CuAuAl2O4 (P-6m2), 1 + 1 superlattice by mBJ -> effective mass of electrons 0.85 m₀
beta-HgS (F-43m), +1% uniaxial strain along [001], other dimensions held by PBEsol+D3 (remark: doubtful: the differences between the cells may be largely numerical noise or rounding; without LO-TO splitting) -> highest Γ-point phonon frequency 215 cm-1 [measured: HgS (F-43m): highest zone-centre phonon 177 cm⁻¹ (film, optical spectra)]